First-principles data

r2SCAN meta-GGA predicts that Rb2TeF4Br2 (I4/mmm) has a volume of 27.7 Å³/atom.
SevenNet-0 (machine-learned potential) gives Au<sub>3</sub>GeBi<sub>2</sub> (#139) (remark: doubtful: it relaxed to a cell whose proportions differ from the given one's by over 8%) a volume of 24.2 Å³/atom.
BEEF-vdW predicts that Cu<sub>2</sub>AuPd<sub>2</sub> (#12) has a volume of 15.0 Å³/atom.
DFT-LDA gives Al<sub>4</sub>Ga<sub>2</sub>La (#65) a volume of 18.6 Å³/atom.
SevenNet-l3i5 (machine-learned potential) predicts that Hg<sub>2</sub>Pb<sub>2</sub>Se<sub>3</sub>Te (#156) has a volume of 36.8 Å³/atom.
BEEF-vdW gives CuAsS (#31) a volume of 18.2 Å³/atom. Experiment gives CuAsS (Pnma) a volume of 19.37 Å³/atom (diffraction).
HSE06 hybrid DFT gives ZrRu4Al3 (P4/mmm) a volume of 14.2 Å³/atom.
HISS predicts that BiInTi<sub>6</sub> (#187) has a volume of 17.9 Å³/atom.
vdW-DF3-opt1 gives K2PtS2 (Cmc21) (at 4 GPa) a volume of 22.1 Å³/atom. When K2PtS2 (Immm) at ambient pressure is measured, the volume is 23.82 Å³/atom (diffraction).
HSE06 hybrid DFT predicts that Ti<sub>3</sub>ZrMg<sub>2</sub>O<sub>10</sub> (#8) has a volume of 11.8 Å³/atom.
GGA-PBEsol predicts that PbHgSe<sub>2</sub> (#115) ((110)-plane biaxial strain: +1%) has a volume of 33.7 Å³/atom.
HSE06 hybrid DFT gives AgAlSTe (Cc) a volume of 25.7 Å³/atom.
r2SCAN meta-GGA gives As<sub>2</sub>SiO<sub>5</sub> (#36) a volume of 14.0 Å³/atom.
AM05 predicts that Ba3NbSn2O9 (P-3m1) has a volume of 14.8 Å³/atom.
MS-B86bl gives Ba2FeH6 (Fm-3m) a volume of 13.7 Å³/atom.
TM predicts that Nb<sub>3</sub>ZrCN<sub>3</sub> (#38) has a volume of 11.2 Å³/atom.